{"compound": "Ca2Zn2Si3", "space_group": "Cmcm", "system": "(112) surface", "method": "r2SCAN", "work function Φ [eV]": 3.63}
{"compound": "tetragonal ZnNi₄La₂Ge₃", "space_group": "P-4m2", "method": "r2SCAN", "phonon-limited resistivity at room temperature along the most conductive direction (r2SCAN, with any spin-orbit correction) [μΩ·cm]": 40.20}
{"compound": "ZrGeO4", "space_group": "I41/a", "system": "temperature: 600", "method": "r2SCAN", "LTC in the direction of easiest heat flow at 600 K from the phonon Boltzmann equation at the r2SCAN level [W/mK]": 7.57, "isotopically pure average lattice thermal conductivity at 600 K (r2SCAN, BTE) [W/mK]": 6.78, "fractional four-phonon contribution to the inverse lifetime of heat-carrying phonons at 600 K from Boltzmann transport theory at the r2SCAN level [%]": 4.3, "Λ at κ_cum/κ_L = 0.5 (r2SCAN phonon BTE, 600 K) [nm]": 14.2, "lattice thermal conductivity along the a axis at 600 K from the Boltzmann transport equation with r2SCAN [W/mK]": 7.57, "κ_ph(600 K) parallel to b from the Peierls–Boltzmann equation at the r²SCAN level [W/mK]": 7.57}
{"compound": "orthorhombic Sc₂Ba₂O₅", "space_group": "Ima2", "method": "r2SCAN with the gap of HSE06, with independent particles", "extinction coefficient κ of the film at a wavelength of 365 nm": 0.00, "film refractive index at 365 nm": 2.06}
{"compound": "post-perovskite PtCaO₃", "method": "r2SCAN, without spin-orbit coupling, over all directions", "CBM effective mass [m_e]": 1.27}
{"compound": "tetragonal Ru₂LaSi₂", "space_group": "I4/mmm", "method": "PBEsol", "cell volume per atom [Å3/atom]": 17.4}
{"compound": "2H-AlCuO₂", "space_group": "P6₃/mmc", "lab value": "volume 9.99 Å³/atom (diffraction)", "method": "r2SCAN", "cell volume per atom [Å3/atom]": 9.9}
{"compound": "monoclinic Sc₆As₅S", "space_group": "C2/m", "method": "r2SCAN", "modulus of rigidity [GPa]": 65, "E-modulus [GPa]": 159}
{"compound": "tetragonal Cr₂B", "method": "r2SCAN", "rms Fermi velocity [10⁵ m/s]": 2.99, "ħω_p,a [eV]": 3.48, "b-axis plasma energy ħω_p [eV]": 3.48, "plasma frequency ω_p along c [eV]": 5.31}
{"compound": "(11-20)-oriented C14 Ni₃Ta₂Si surface", "method": "r2SCAN", "surface energy per unit area [J/m^2]": 2.64}
{"compound": "orthorhombic Pt₅BaGe₂", "space_group": "Immm", "method": "r2SCAN", "density [g cm⁻³]": 14.21, "atomisation energy per atom [eV/atom]": 5.40, "density of states at the Fermi level [per eV per atom]": 0.33}
{"compound": "Li2La2Si3", "space_group": "Cmcm", "method": "r2SCAN", "1/α at 30.4 nm (TDDFT) [nm]": 76.4, "1/α at 58.4 nm (TDDFT) [nm]": 18.8, "TDDFT reflectance at 30.4 nm [%]": 0.50, "TDDFT reflectance at 58.4 nm [%]": 2, "ratio of the absorption depth at 30.4 nm to that at 58.4 nm": 4.1}
{"compound": "triclinic CoAgF₆", "space_group": "P-1", "method": "r2SCAN", "enthalpy of formation [eV/atom]": -1.69}
{"compound": "Ti6C4As", "space_group": "Cmcm", "method": "r2SCAN", "B_0 [GPa]": 204}
{"compound": "Sb3Te2S2", "space_group": "C2/m", "method": "r2SCAN+rVV10", "transport spin polarization (negative if minority spins dominate) [%]": 0.00, "rms Fermi velocity [10⁵ m/s]": 8.01, "smallest principal value of the plasma frequency tensor [eV]": 1.50, "ρλ figure of merit [10⁻¹⁶ Ω m²]": 30.3, "resistivity × electron MFP, best axis [10⁻¹⁶ Ω m²]": 16.3, "ρλ along the worst axis [10⁻¹⁶ Ω m²]": 128.7}
{"compound": "monoclinic Cu₂GeS₃", "method": "HSE06", "p-type Fermi surface complexity factor calculated with the HSE06 hybrid functional": 2.7, "minimum effective mass of holes over all directions at the HSE06 level [m_e]": 0.25, "HSE06 hole effective mass along the heaviest direction [m_e]": 2.63, "minimum vertical separation between the two highest valence bands near the VBM (HSE06) [eV]": 0.03, "assured HSE06 complexity factor for holes": 2.7, "assured m*_DOS,h (HSE06) [m_e]": 1.19}